Calculated properties

r2SCAN gives a (111) film of CoPt3 (about 11 Å thick) a WF of 5.33 eV.

HSE06 predicts that a (1 1 0) slab of CuPtZr₄ [P4/mmm] (film thickness 9.3 Å) has a WF of 3.70 eV.

PBEsol gives the (11-20) surface of PtSbSe [P3m1] (3.9 Å film) a WF of 4.95 eV.

r2SCAN+rVV10 predicts that a (101̄0) slab of Au₆SrSi [R3̄m] (film thickness 3.9 Å) has a WF of 4.19 eV.

HSE06 predicts that the (100) surface of Y2Pt2Bi [P4/mbm] (7.9 Å film) has a WF of 3.37 eV.

r2SCAN predicts that a (1 0 1) slab of ZnSc₄ [I4/mmm] (film thickness 9.6 Å) has a WF of 3.08 eV.

r2SCAN+D3(BJ) predicts that a (0 1 0) slab of In₅Au₃Sb [Imm2] (film thickness 20.9 Å) has a WF of 4.22 eV.

HSE06 gives a (1 0 0) slab of SnRu₂U₂ [P4/mbm] (film thickness 11.2 Å) a WF of 3.20 eV.

HSE06 predicts that the (11-20) surface of ZnSnSbBi [R3m] (6.8 Å film) (remark: doubtful: this k-mesh is coarse for a metal) has a WF of 4.91 eV.

HISS gives a (101̄0) slab of In₃AuNi₂Y₃ [P6̄2m] (film thickness 19.5 Å) a WF of 3.51 eV.

BEEF-vdW gives a substitutional lead impurity at the bismuth site in a sheet of BiAlSe (1-in-12 replacement) a WF of 4.17 eV.

PBEsol predicts that a (1 1 0) slab of AuMn₂Zr₃ [P4/mmm] (film thickness 4.5 Å) has a WF of 3.46 eV.

PBEsol gives a (0 1 0) slab of Nb₂TaHf₃C₆ [C2/m] (film thickness 4.8 Å) a WF of 3.80 eV.

WC predicts that a (101̄1) slab of anti-CdCl2-type diyttrium carbide (film thickness 15.2 Å) has a WF of 1.73 eV. Measurements on Y2C (R-3m) find a work function of 2.9 eV (polycrystal, photoelectron spectroscopy).

LDA predicts that a (1 0 1) slab of Zn₂RuTi₃ [P4/mmm] (film thickness 8.8 Å) has a WF of 4.03 eV.

r2SCAN+SOC predicts that a (0 0 1) slab of WK₃S₄ [I4̄3m] (film thickness 15.2 Å) has a WF of 3.17 eV.

N12 predicts that a (1 0 0) slab of Ti₈Si [I4/mmm] (film thickness 8.6 Å) has a WF of 3.28 eV.

r2SCAN+rVV10 gives a (101̄1) slab of ω-titanium (film thickness 20.5 Å) a WF of 4.11 eV. Experimentally, Ti (P63/mmc) has a work function of 4.1 eV (polycrystal, preferred literature value).

PBEsol gives a (110) film of GaZr₂Y (around 8 Å in thickness, indices relative to the ordered structure's axes, outermost Zr exchanged for Ti) a WF of 3.35 eV.

r2SCAN predicts that a (1 1 0) slab of Ir₄Ti₄Zr₅ [I4/m] (film thickness 14.9 Å) has a WF of 3.44 eV.

HSE03 gives a (1 0 0) slab of CrV₈ [I4/mmm] (film thickness 13.3 Å) a WF of 3.72 eV.

vdW-DF3-opt2 gives a (1 0 0) slab of Sn₄Au₃ [C2/m] (film thickness 3.8 Å) a WF of 4.62 eV.

HSE06 predicts that a (110) film of Rh₄RuHf₅ (~9 Å thick) has a WF of 4.13 eV.

HSE03 gives a (112̄0) slab of CrNaSe₂ [R3m] (film thickness 5.6 Å) a WF of 4.57 eV.